[SCAN] half-Heusler TiCoAs, under 16 GPa pressure: volume = 13 Å³/atom
[r2SCAN] Nb2O5 (C2/m) (remark: doubtful: a label or description may not fit the structure that was computed): bulk modulus = 63 GPa
[RPA@r²SCAN] strontium gallium arsenide (SrGaAs) (No. 156): energy of formation = -0.8 eV/atom
[optPBE-vdW] tetragonal perovskite barium metaplumbate, ε_biax = +2% in the (100) plane: volume = 17 Å³/atom; vs measured: unstrained BaPbO3 (C2/m): volume 15.47 Å³/atom (diffraction)
[optB88-vdW] In3Al4P4As3 (No. 160), under 4 GPa pressure: calculated smallest direct gap = 0.947 eV
[PBEsol] TaAsO5 (No. 85) (remark: doubtful: two programs disagree under PBEsol): hole mass (harmonic mean over directions) = 3.134 m_e, elastic constant C33 = 187.5 GPa
[EV93] LiZnPSe4 (I-4): mean electron mass = 1.26 m_e
[LDA] magnesium metaphosphate (No. 162): energy of formation = -2.7 eV/atom